Formula & Symmetry & Case & expt. & Functional & Volume [Å^3/atom] \\
\hline
ordered W₀.₆Mo₀.₄Si₂ & Fmmm & +1.5% uniaxial strain along [100] & - & PET-MAD-S 1.6 (machine-learned potential) & 13.5 \\
Sn₂GeSiO₈ & Cmm2 & -1% biaxial strain in the (001) plane & - & rigid-ion Morse (force field) & 10.2 \\
HfNiGe₂Si₂ & F222 & - & - & GGA-PBE & 15.7 \\
chalcopyrite magnesium silicon nitride & - & +1% uniaxial strain along [110] & - & PET-OMAD-S+D3(BJ) (machine-learned potential) & 10.4 \\
W2NbC3 & P-3m1 & - & - & GGA-PBE & 10.7 \\
AlBNP & P3m1 & -2% biaxial strain in the (0001) plane & - & GGA-PBE & 11.2 \\
NiCu₂Ru & P4/mmm & - & - & WC & 11.8 \\
In3GaPAs3 & Pm & +2.4% biaxial strain in the (100) plane & - & r²SCAN & 26.9 \\
CdZnSSe & Pmm2 & - & - & r2SCAN+rVV10 & 23.7 \\
paraelectric LiNbO3 & R-3c & -3% biaxial strain in the (0001) plane & unstrained LiNbO3 (R-3c): volume = 10.29 Å³/atom (diffraction) & rev-vdW-DF2 & 10.5 \\
CuZn₃O₄ & C2/m & -0.5% biaxial strain in the (001) plane & - & PET-OMat-S (machine-learned potential) & 10.3 \\
LuYCo₄ & F4̄3m & +1% uniaxial strain along [110] & - & PET-OMat-S (machine-learned potential) & 15.0 \\
HfZrTi2Si8 & Cm & at 8 GPa & - & GGA-PBE & 14.6 \\
MoSSe & Cm & -3.6% biaxial strain in the (100) plane & - & PBE+D3(BJ) & 17.5 \\
ordered Hf₀.₅Zr₀.₅N & P6̄m2 & - & - & PET-OMAD-S (machine-learned potential) & 11.5 \\
lead selenide & Cmcm & - & PbSe (Fm-3m): volume = 28.71 Å³/atom (diffraction) & rev-vdW-DF2 & 28.7 \\